{"compound": "FeOCl", "space_group": "Pmmn", "method": "vdW-DF-cx", "bulk modulus [GPa]": 32, "lab value": "bulk modulus 45 GPa (FeOCl type, 6 K, XRD equation of state)"}
{"compound": "szomolnokite (FeSO4·H2O)", "space_group": "C2/c", "method": "r2SCAN", "bulk modulus [GPa]": 52, "lab value": "bulk modulus 45.2 GPa (high-pressure XRD)"}
{"compound": "AlB2-type VB2", "space_group": "P6/mmm, no. 191", "method": "AM05", "bulk modulus [GPa]": 304, "lab value": "bulk modulus 322 GPa"}
{"compound": "antifluorite Mg2Pb", "method": "r2SCAN", "bulk modulus [GPa]": 42, "lab value": "bulk modulus 38.6 GPa (Voigt average from measured stiffnesses)"}
{"compound": "hexagonal WB4", "space_group": "P6_3/mmc, no. 194", "method": "r2SCAN", "bulk modulus [GPa]": 305, "lab value": "WB4 (hexagonal hP10, P63/mmc): bulk modulus 262.5 GPa (single crystal, 295 K, single-crystal X-ray diffraction under pressure to 54 GPa)"}
{"compound": "beta-FeB", "method": "BEEF-vdW", "bulk modulus [GPa]": 251, "lab value": "bulk modulus 248 GPa (powder, X-ray diffraction in a diamond anvil cell to 24 GPa)"}
{"compound": "rock-salt BaSe", "method": "revTPSS", "bulk modulus [GPa]": 38, "lab value": "bulk modulus 36 GPa (NaCl type, mean cation polyhedral modulus, equals crystal's by symmetry)"}
{"compound": "B2 NiAl", "space_group": "Pm-3m, no. 221", "method": "PET-OMat, Reuss's bound at 300 K, on a structure that the potential relaxed and DFT didn't", "bulk modulus [GPa]": 149, "lab value": "bulk modulus 166 GPa"}
{"compound": "hexagonal YbAgGe", "space_group": "P-62m, no. 189", "method": "revPBE+D3", "bulk modulus [GPa]": 79}
{"compound": "triclinic CuWO4", "space_group": "P-1, no. 2", "method": "revTPSS", "bulk modulus [GPa]": 104, "lab value": "bulk modulus 139 GPa"}
{"compound": "calcite-type MnCO3", "method": "PBE+D3", "remark": "D3 may have made this false", "bulk modulus [GPa]": 105, "lab value": "bulk modulus 108 GPa (compression equation of state)"}
{"compound": "rock-salt LaS", "space_group": "Fm-3m, no. 225", "method": "vdW-DF-cx", "bulk modulus [GPa]": 89, "lab value": "bulk modulus 89 GPa"}
{"compound": "elpasolite Cs2AgBiBr6", "method": "vdW-DF-cx", "bulk modulus [GPa]": 26, "lab value": "bulk modulus 27.3 GPa"}
{"compound": "Fe2As", "space_group": "P4/nmm", "method": "r2SCAN+rVV10", "bulk modulus [GPa]": 111, "lab value": "bulk modulus 168.6 GPa (high-pressure synchrotron X-ray diffraction)"}
{"compound": "rhombohedral K2Ca(CO3)2", "space_group": "R-3m, no. 166", "method": "HSE06+D3, Reuss's bound, as under hydrostatic pressure", "bulk modulus [GPa]": 50, "lab value": "bulk modulus 46.9 GPa (single crystal, 295 K, single-crystal and powder synchrotron XRD in a diamond anvil cell)"}
{"compound": "cubic Yb2Ti2O7", "space_group": "Fd-3m, no. 227", "method": "HSE06", "bulk modulus [GPa]": 211, "lab value": "bulk modulus 219 GPa (high-pressure X-ray diffraction)"}
{"compound": "huntite-type GdFe3(BO3)4", "method": "revPBE", "bulk modulus [GPa]": 145}
{"compound": "Y3Fe5O12", "space_group": "Ia-3d", "method": "HSEsol", "bulk modulus [GPa]": 176, "lab value": "bulk modulus 163.97 GPa (garnet, cubic, 293 K, adiabatic, from single-crystal elastic constants, ultrasonic pulse)"}
{"compound": "CaCu5-type LaNi5", "method": "r2SCAN", "bulk modulus [GPa]": 148, "lab value": "bulk modulus 137.4 GPa (ultrasound)"}
{"compound": "rhombohedral BiFeO3", "method": "PBE+D3", "bulk modulus [GPa]": 109, "lab value": "bulk modulus 100 GPa (powder, synchrotron XRD in a diamond anvil cell at room temperature)"}
{"compound": "CsCl-type TmCd", "space_group": "Pm-3m", "method": "rev-vdW-DF2", "bulk modulus [GPa]": 66}
{"compound": "cubic Sc2O3", "space_group": "Ia-3", "method": "PBE+D3", "bulk modulus [GPa]": 174, "lab value": "bulk modulus 154 GPa"}
{"compound": "orthorhombic NaOsO3", "space_group": "Pnma, no. 62", "method": "BEEF-vdW", "bulk modulus [GPa]": 154, "lab value": "bulk modulus 152 GPa (orthorhombic perovskite, synchrotron XRD compression to 41 GPa)"}
{"compound": "GdAl2", "space_group": "Fd-3m", "method": "r2SCAN, Reuss's bound at 300 K", "bulk modulus [GPa]": 78, "lab value": "bulk modulus 78 GPa"}
{"compound": "C16 Zr2Ni", "space_group": "I4/mcm", "method": "MS2", "bulk modulus [GPa]": 126, "lab value": "bulk modulus 119 GPa (CuAl2 (C16) type, extrapolated to 0 K)"}
{"compound": "hcp Tm", "space_group": "P6_3/mmc, no. 194", "method": "PBEsol, Reuss's bound at 300 K, on the crystal relaxed again in that", "bulk modulus [GPa]": 46, "lab value": "bulk modulus 44.5 GPa (hcp, 300 K)"}
{"compound": "magnesite (MgCO3)", "space_group": "R-3c", "method": "vdW-DF-cx, Reuss's bound, as under hydrostatic pressure", "bulk modulus [GPa]": 104, "lab value": "bulk modulus 114 GPa (magnesite, single crystal, 298 K, adiabatic)"}
{"compound": "CoCO3", "space_group": "R-3c", "method": "PBEsol", "bulk modulus [GPa]": 128, "lab value": "bulk modulus 125 GPa"}
{"compound": "cubic SrTiO3", "space_group": "Pm-3m", "method": "r2SCANh", "bulk modulus [GPa]": 196, "lab value": "bulk modulus 176 GPa (tausonite, powder, isothermal, static compression)"}
{"compound": "orthorhombic NaMnF3", "space_group": "Pnma, no. 62", "method": "revTPSS", "bulk modulus [GPa]": 60}
{"compound": "rock-salt EuSe", "method": "B3LYP", "bulk modulus [GPa]": 41, "lab value": "bulk modulus 52 GPa (298 K)"}
{"compound": "fluorite-type SrF2", "method": "HSE06+D3", "bulk modulus [GPa]": 75, "lab value": "bulk modulus 69.9 GPa"}